DFT results

## Ag₂GePbS₄ in Ama2, No. 40
HSE06 results
calculated least direct gap: 2.30 eV
calculated band gap with spin-orbit coupling: 1.81 eV
observed: band gap = 1.82 eV (absorption onset), band gap = 1.68 eV (orthorhombic)